| Formula | Space group | System | measured | Functional | Remark | Result |
|---|---|---|---|---|---|---|
| tetragonal YPd₃Ge | P4mm | biaxially strained by +1% in the (001) plane | - | PBE | - | average DOS within approximately ±0.2 eV of the Fermi level 0.568 states/eV per atom; energy relative to the unstrained structure 1.326 meV atom⁻¹; average in-plane stress (tensile positive) 1.082 GPa |
| trigonal GaAlNAs | P3m1 | uniaxially strained by -0.75% along [0001] | - | PBE | - | average DOS within approximately ±0.2 eV of the Fermi level 0.104 states/eV per atom; energy relative to the unstrained structure 0.521 meV atom⁻¹; uniaxial normal stress (compression negative) -1.368 GPa |
| monoclinic ordered Hf₀.₆Ti₀.₄N | C2/m | biaxially strained by +1.5% in the (100) plane | - | PBE | - | average DOS within approximately ±0.2 eV of the Fermi level 0.396 states/eV per atom; energy relative to the unstrained structure 7.101 meV atom⁻¹; average in-plane stress (tensile positive) 6.808 GPa |
| MnSi | F-43m | - | MnSi (cubic B20, P213): ordered moment 0.4 μB (for Mn, 0 K) | PBE | - | average DOS within approximately ±0.2 eV of the Fermi level 0.616 states/eV per atom; ⟨v_F⟩ 4.846 10⁵ m/s; spin polarisation near the Fermi level -12.46 %; largest on-site spin moment 2.803 μB; relative energy vs. the P213 polymorph 1195 meV atom⁻¹ |
| WC-type TaN | - | - | - | PBE+SOC | - | average DOS within approximately ±0.2 eV of the Fermi level 0.024 states/eV per atom |
| cubic NiSi₂ | Fm3̄m | biaxially strained by +2% in the (110) plane | - | PBEsol | - | average DOS within approximately ±0.2 eV of the Fermi level 0.309 states/eV per atom; ⟨v_F⟩ 6.505 10⁵ m/s; energy relative to the unstrained structure 7.543 meV atom⁻¹; average in-plane stress (tensile positive) 4.654 GPa |
| tetragonal TaOsAgZn | P4mm | P = 8 GPa | - | r²SCAN | - | average DOS within approximately ±0.2 eV of the Fermi level 0.443 states/eV per atom; ⟨v_F⟩ 4.493 10⁵ m/s |
| face-centered cubic Pd | - | P = 4.5 GPa | - | revPBE | - | average DOS within approximately ±0.2 eV of the Fermi level 2.133 states/eV per atom; ⟨v_F⟩ 2.944 10⁵ m/s |
| trigonal VSiC₂ | P3m1 | same cell size and shape as MoSiC₂ | - | PBEsol | - | average DOS within approximately ±0.2 eV of the Fermi level 0.535 states/eV per atom |
| monoclinic MnCo₂Pd₅ | Pm | - | - | PW91 | - | average DOS within approximately ±0.2 eV of the Fermi level 0.965 states/eV per atom; spin polarisation near the Fermi level -55.51 %; largest on-site spin moment 3.555 μB |
| rhombohedral Hf₄WSi₅ | R3̄m | P = 6 GPa | - | PBEsol | - | average DOS within approximately ±0.2 eV of the Fermi level 0.307 states/eV per atom |
| tetragonal Mn₆RuPtN₂ | P4/mmm | - | - | revTPSS | doubtful | average DOS within approximately ±0.2 eV of the Fermi level 0.628 states/eV per atom; spin polarisation near the Fermi level 10.25 %; largest on-site spin moment 3.245 μB |
| orthorhombic ThAu | Cmcm | biaxially strained by -1.5% in the (001) plane | - | r²SCAN | - | average DOS within approximately ±0.2 eV of the Fermi level 1.002 states/eV per atom; ⟨v_F⟩ 3.379 10⁵ m/s; energy relative to the unstrained structure 4.170 meV atom⁻¹; average in-plane stress (tensile positive) -1.757 GPa |
| rhombohedral RhCo | R3̄m | - | - | rSCAN | - | average DOS within approximately ±0.2 eV of the Fermi level 1.054 states/eV per atom; ⟨v_F⟩ 4.157 10⁵ m/s; spin polarisation near the Fermi level -61.96 %; largest on-site spin moment 2.105 μB |
| rhombohedral ordered W₀.₅Mo₀.₅ | R3̄m | P = 9 GPa | - | PBE | doubtful: the k-mesh, or the interpolation on it, may be too coarse | average DOS within approximately ±0.2 eV of the Fermi level 0.779 states/eV per atom; ⟨v_F⟩ 6.674 10⁵ m/s |
| tetragonal YC₂ | I4/mmm | - | - | rev-vdW-DF2 | - | average DOS within approximately ±0.2 eV of the Fermi level 0.254 states/eV per atom; ⟨v_F⟩ 9.323 10⁵ m/s |
| orthorhombic ZrNbN₂ | Pmm2 | same cell size and shape as TaNbN₂ | - | PBE | - | average DOS within approximately ±0.2 eV of the Fermi level 0.472 states/eV per atom; ⟨v_F⟩ 3.654 10⁵ m/s |
| VS₂ | - | sheet, same cell size and shape as VSe₂ | - | LDA | doubtful | average DOS within approximately ±0.2 eV of the Fermi level 0.968 states/eV per atom |
| Ni6GeSi2 | P-62m | - | - | LDA | - | average DOS within approximately ±0.2 eV of the Fermi level 0.387 states/eV per atom |
| TiNi2In | Fm-3m | - | - | LAK | - | average DOS within approximately ±0.2 eV of the Fermi level 0.846 states/eV per atom; ⟨v_F⟩ 3.019 10⁵ m/s |
| hexagonal MnNiP | P6̄2m | - | - | PBE | - | average DOS within approximately ±0.2 eV of the Fermi level 0.637 states/eV per atom; spin polarisation near the Fermi level -51.96 %; largest on-site spin moment 2.360 μB |
| orthorhombic TaRuP₂ | Pmm2 | - | - | r²SCAN+rVV10 | - | average DOS within approximately ±0.2 eV of the Fermi level 0.466 states/eV per atom; ⟨v_F⟩ 4.146 10⁵ m/s |
| tetragonal MnFe | P4/mmm | uniaxially strained by +0.8% along [001] | - | PBEsol | doubtful | average DOS within approximately ±0.2 eV of the Fermi level 1.480 states/eV per atom; ⟨v_F⟩ 3.289 10⁵ m/s; energy relative to the unstrained structure 0.557 meV atom⁻¹; uniaxial normal stress (compression negative) 2.401 GPa |
| trigonal InAlCO | P3m1 | biaxially strained by -2.4% in the (0001) plane | - | WC | doubtful: the average over energy may be far from the value at the Fermi level itself, and can even change the other way | average DOS within approximately ±0.2 eV of the Fermi level 0.146 states/eV per atom |